Computed values

crystal  symmetry  case  functional  remark  result  experimental value
MnNi2  I4/mmm, tetragonal  -  MEAM (force field)  not the ground state  cell volume per atom 11.4 Å³/atom  -
Lu2FeAl3  R-3m  -  PBE  -  N(E) within ~0.2 eV of EF 0.785 states/eV per atom; degree of spin polarisation around EF -23.51 %; largest local spin magnetic moment μ_spin 2.042 Bohr magnetons  -
LiCuZr4Sb6  I-42m, tetragonal  [110] axis strained uniaxially by -1%  vdW-DF-cx  -  cell volume per atom 22.3 Å³/atom  -
Sb2S3  Pnma, orthorhombic  -  MACE-MPA-0+D3(BJ) (machine-learned potential)  -  cell volume per atom 24.0 Å³/atom  volume 24.37 Å³/atom (diffraction)
VTaNbC3  P3m1  -  LDA  -  enthalpy of formation -0.57 eV/atom  -
LiCaAlF6 (LiCAF)  -  biaxially strained by +0.75% in the (0001) plane  PBEsol  doubtful  hole effective mass mh* harmonically averaged over directions 7.518 m_0  -
Y2AlN3  P-3m1  at 8 GPa  LDA  doubtful: the gap is so narrow that the bands may be inverted  hole effective mass mh* harmonically averaged over directions 0.408 m_0  -
Ti8Si5Ge3  Pm  +3% uniaxial strain along [010]  PBEsol  -  N(E) within ~0.4 eV of EF 0.696 states/eV per atom; strain energy per atom 4.522 meV atom⁻¹; stress along the uniaxial loading direction (positive for tension) 3.144 GPa  -
1T-HfSe2  -  biaxially strained by -4.5% in the (0001) plane  rev-vdW-DF2  without LO-TO splitting  highest optical phonon frequency at Γ 234 cm⁻¹  -
α-AlF3  R-3c  +3% biaxial strain in the (0001) plane  PBE  -  strain energy per atom 3.881 meV atom⁻¹; mean in-plane stress (negative in compression) 1.729 GPa  -
HfZrO4  P-4m2, tetragonal  biaxially strained by +3% in the (001) plane  PBE  -  cell volume per atom 12.0 Å³/atom  -
Sn2PtTe6  P-3m1, trigonal  -  LDA  doubtful: it includes the strain energy of another functional's geometry  enthalpy of formation -0.23 eV/atom  -
SnSi6C3  Cm, monoclinic  -  GFN1-xTB (tight binding)  -  cell volume per atom 14.3 Å³/atom  -
Ru4Pt2NiAl7  P4mm, tetragonal  -2.4% strain along the [110] axis, no transverse cell relaxation  r2SCAN  -  ⟨dNN⟩ 2.511 angstrom; distance from platinum to the closest atom in its first coordination shell 2.577 angstrom; longest Pt–X distance (X = first-shell neighbor) 2.984 angstrom  -
PbHg5Se6  P3m1  -  MACE-MPA-0 (machine-learned potential)  without LO-TO splitting  highest optical phonon frequency at Γ 152 cm⁻¹  -
Fe5Co2MnNi2  P4/mmm, tetragonal  -  PBEsol  -  N(E) within ~0.2 eV of EF 1.233 states/eV per atom; degree of spin polarisation around EF -43.29 %; largest local spin magnetic moment μ_spin 2.682 Bohr magnetons  -
Ag2MnSnS4  I-42m, tetragonal  biaxially strained by -2% in the (001) plane  revPBE  doubtful  N(E) within ~0.2 eV of EF 0.068 states/eV per atom; degree of spin polarisation around EF 20.28 %  -
rocksalt AgCl  Fm-3m, cubic  [110] axis strained uniaxially by -1.5%  PBEsol  doubtful  hole effective mass mh* harmonically averaged over directions 0.647 m_0  -
Ba10N5ClBr4  R-3m, rhombohedral  +2.25% strain along the [11-20] axis, no transverse cell relaxation  PET-OMAD-S (machine-learned potential)  -  strain energy per atom 2.610 meV atom⁻¹; stress along the uniaxial loading direction (positive for tension) 1.302 GPa  -
MgZn2O3  Cm  Cm order with 50% unlike pairs  PBEsol  -  cell volume per atom 11.8 Å³/atom  -
HfSiN2O  Cc, monoclinic  -  PBE  -  enthalpy of formation -1.86 eV/atom  -
Ir2Ni  P-3m1, trigonal  lattice fixed to that of Co2Ni  rSCAN  -  calculated band-gap energy 0.00 eV  -
rh-In2O3  -  -  PBEsol  -  lowest zone-center optical phonon frequency (negative if imaginary) 122.5 cm⁻¹  -
HgZnI4  -  two-dimensional (2D) nanosheet  HSE06@PBE  -  ionization potential (IP) 6.46 eV  -